{"compound": "La2Pt8As", "space_group": "Amm2", "method": "PBEsol with the coupling to phonons", "electronic heat capacity coefficient γ_el [mJ/(mol K²)]": 13.29}
{"compound": "Ca4CdSe5", "space_group": "R3m", "method": "DD-r²SCANH with spin-orbit coupling", "calculated VBM–CBM gap [eV]": 3.2}
{"compound": "calcite-type zinc carbonate", "method": "HSE06 hybrid DFT", "calculated VBM–CBM gap [eV]": 5.8}
{"compound": "NaSn4Se8", "space_group": "R-3m", "method": "G0W0 from r²SCAN", "G0W0 band narrowing at the Fermi level (r2SCAN starting point) [%]": -4, "G0W0 occupied bandwidth (r2SCAN starting point) [eV]": 1.00, "Z(E_F) from r2SCAN-based G0W0": 0.628}
{"compound": "B2 CoGa", "space_group": "Pm-3m", "method": "r2SCAN meta-GGA", "C*_ab": 6, "L* value": 74, "CIELAB a*": 0.00, "CIELAB b*": 6, "smallest eigenvalue of the plasma frequency tensor [eV]": 3.57, "second-highest principal plasma energy divided by the highest": 1}
{"compound": "CuGaCr4Te8", "space_group": "F-43m", "method": "r2SCAN meta-GGA", "remark": "the magnetic order is undecided", "net magnetization [μB/atom]": 0.8}
{"compound": "MgGa2SnAs4", "space_group": "I-42m", "system": "gap: HSE06, wavelength: 589, thickness: 500", "method": "an independent-particle absorption spectrum (r²SCAN, shifted to HSE06's gap)", "calculated blueshift of the optical absorption onset from the electronic band gap [eV]": 0.07, "n(589 nm)": 3.76, "birefringence at a wavelength of 589 nm": 0.077}
{"compound": "TiNbAlC", "space_group": "P-3m1", "method": "Meep, on r²SCAN", "365 nm extinction ratio as a wire-grid polarizer [dB]": 35.3, "optical transmission through the wire-grid polarizer (WGP) at 365 nm [%]": 64}
{"compound": "Y3Rh7P4", "space_group": "C2/m", "method": "r2SCAN meta-GGA", "bulk modulus K [GPa]": 175}
{"compound": "Cs3Tl7Bi4", "space_group": "C2/m", "method": "r²SCAN+rVV10", "density ρ [g/cc]": 8.65, "formation energy with respect to competing phases [meV/atom]": 16, "cohesive energy [eV/atom]": 2.33, "DOS(E_F) [per eV per atom]": 0.31}
{"compound": "1T-PtS2", "space_group": "P-3m1", "method": "r²SCAN+D4", "average volume per atom [Å^3/atom]": 19, "experimental value": "volume = 18.26 Å³/atom (diffraction)"}
{"compound": "Rb2AgScF6", "space_group": "Fm-3m", "method": "HSE06 hybrid DFT", "calculated direct band gap [eV]": 5.48}
{"compound": "1T-SiTe2", "space_group": "P-3m1", "method": "r²SCAN+rVV10", "shear modulus [GPa]": 12, "Young's modulus [GPa]": 32}
{"compound": "SrPtGe", "space_group": "P213", "method": "r²SCAN+rVV10", "net magnetization [μB/atom]": 0.0}
{"compound": "DyCl3", "space_group": "Cmcm", "method": "r²SCAN+rVV10", "lattice contribution to the thermal conductivity at 300 K, maximized over direction (Boltzmann equation, r2SCAN functional) [W/(m K)]": 5.32}
{"compound": "YCuOSe", "space_group": "P4/nmm", "method": "r2SCAN meta-GGA", "calculated VBM–CBM gap [eV]": 1.8, "experimental value": "optical gap = 2.58 eV (polycrystal, bulk)"}
{"compound": "Mg2GaSbN4", "space_group": "Pc", "method": "DD-RSH-CAM with spin-orbit coupling", "calculated VBM–CBM gap [eV]": 3.5}
{"compound": "Bi2O2(BO3)", "space_group": "Cmc21", "method": "a learned potential, harmonic, on a structure that the potential relaxed and DFT didn't", "lowest Γ-point optical phonon frequency from a machine-learned potential (negative if imaginary) [1/cm]": -144, "MLIP highest zone-center phonon frequency without the non-analytical correction [1/cm]": 1235, "lowest cell-doubling zone-boundary phonon frequency (MLIP, imaginary modes shown as negative) [1/cm]": -102, "largest imaginary phonon frequency from a machine-learning potential (given as negative, 0 if none) [1/cm]": -144, "phonon ω_max (MLIP) [1/cm]": 1262}
{"compound": "MnAu5", "space_group": "Pmmn", "method": "r2SCAN meta-GGA", "E_form [eV/atom]": -0.2}
{"compound": "Cd2ZnS3", "space_group": "Imm2", "method": "r2SCAN meta-GGA", "highest piezoelectric coupling k² for thickness-longitudinal vibration [%]": 1.0, "maximum longitudinal piezoelectric strain coefficient [pC/N]": 4.8, "maximum longitudinal piezoelectric stress coefficient [C m⁻²]": 0.30, "maximum effective transverse piezoelectric coefficient e31,f [C m⁻²]": 0.30, "largest g_33 over all crystal orientations [mV m/N]": 57.9, "(e31,f²/ε)_max [GPa]": 1.1}
{"compound": "Y4As3", "space_group": "R-3m", "method": "phonons alone in r²SCAN, at 300 K", "electronic mean free path ℓ at T = 300 K from r²SCAN, with any spin–orbit coupling correction included [nm]": 10.3, "resistivity due to electron-phonon scattering at 300 K [uOhm cm]": 49.14}
{"compound": "Hg2GeSiSb4", "space_group": "I-4", "method": "r2SCAN meta-GGA", "hyperbolic bandwidth [eV]": 0.00, "C*_ab": 4, "L* value": 73, "CIELAB a*": -2, "CIELAB b*": -3, "solar absorptance of a flat surface [%]": 53}
{"compound": "ordered ZnSe0.75S0.25", "space_group": "P-43m", "method": "HSE06 hybrid DFT", "calculated VBM–CBM gap [eV]": 2.5}
{"compound": "Hf2Pd3P3", "space_group": "Pnma", "method": "r2SCAN meta-GGA", "bulk modulus K [GPa]": 143}